Calculated properties

InAl$_5$Sb$_6$ in Pm, no. 6, (001)-plane biaxial strain: -0.5% by PET-OMAD-S (machine-learned potential) → volume per atom 29.7 A^3/atom
Ti$_4$Mn$_3$Fe in P4/mmm, no. 123, (100)-plane biaxial strain: +3% by DFT-r2SCAN → volume per atom 13.5 A^3/atom
GeBi$_6$Te$_{10}$ in R-3m, no. 166, (0001)-plane biaxial strain: -1.2% by r2SCAN+D3(BJ) → volume per atom 33.5 A^3/atom
Cr2VNb2N5 in P1 by DFT-PBEsol (remark: doubtful) → volume per atom 9.3 A^3/atom
Sc$_3$In$_2$Al$_2$N$_7$ in R3m, no. 160 by r2SCANh+SOC → volume per atom 10.8 A^3/atom
Zr$_2$RuSi$_2$ in Immm, no. 71 by DFT-r2SCAN → volume per atom 16.7 A^3/atom
Fe$_2$Ir$_4$Cu$_3$ in C2/m, no. 12 by DFT-PBEsol → volume per atom 12.6 A^3/atom
Cd$_2$ZnS$_2$Se in P3m1, no. 156, at 3 GPa by DFT-PBEsol → volume per atom 22.8 A^3/atom
NaLi3H4Se4 in P2 by DFT-r2SCAN → volume per atom 19.8 A^3/atom
PbPo in F-43m by PET-MAD-S 1.6 (machine-learned potential) → volume per atom 50.0 A^3/atom; vs lab value: PbPo (Fm-3m): volume = 35.77 Å³/atom (diffraction)
Mg$_3$Y$_3$RhAgAu in P-6, no. 174 by vdW-DF3-opt2 → volume per atom 22.0 A^3/atom
K$_2$TiN$_2$ in P-3m1, no. 164, (0001)-plane biaxial strain: -1.2% by DFT-PBEsol → volume per atom 17.6 A^3/atom
Y$_2$CI$_2$ in P-3m1, no. 164 by BEEF-vdW → volume per atom 28.6 A^3/atom
RuAl3 in P63/mmc by DFT-r2SCAN → volume per atom 15.2 A^3/atom
SbGaN$_2$ in P3m1, no. 156, at 3 GPa by DFT-r2SCAN → volume per atom 15.3 A^3/atom
Na$_2$GaH$_5$ in P4/mmm, no. 123 by SCAN → volume per atom 12.2 A^3/atom
zinc diarsenide in Pa-3, no. 205 by DFT-PBEsol → volume per atom 19.0 A^3/atom; vs lab value: ZnAs2 (P21/c): volume = 23.29 Å³/atom (diffraction)
PbMgSnS$_3$ in P3m1, no. 156 by MS0 → volume per atom 22.9 A^3/atom
Al$_3$Ga$_4$P$_6$As in R3m, no. 160 by DFT-PBEsol → volume per atom 20.6 A^3/atom
La$_3$CoAlS$_7$ in P6$_3$, no. 173, spin-restricted by DFT-PBEsol → volume per atom 21.4 A^3/atom
LaCrCl2F4 in I4/mmm, +1% biaxial strain in the (001) plane by MACE-MPA-0 (machine-learned potential) → volume per atom 24.3 A^3/atom
Ni$_5$Cu$_7$ in P3m1, no. 156, (0001)-plane biaxial strain: +1.2% by PET-OMat-S (machine-learned potential) → volume per atom 11.5 A^3/atom
Ga$_2$NSb in P3m1, no. 156, at 10 GPa by DFT (LDA) → volume per atom 16.2 A^3/atom
CdBe$_2$S$_3$ in Cc, no. 9 by DFT-r2SCAN → volume per atom 17.5 A^3/atom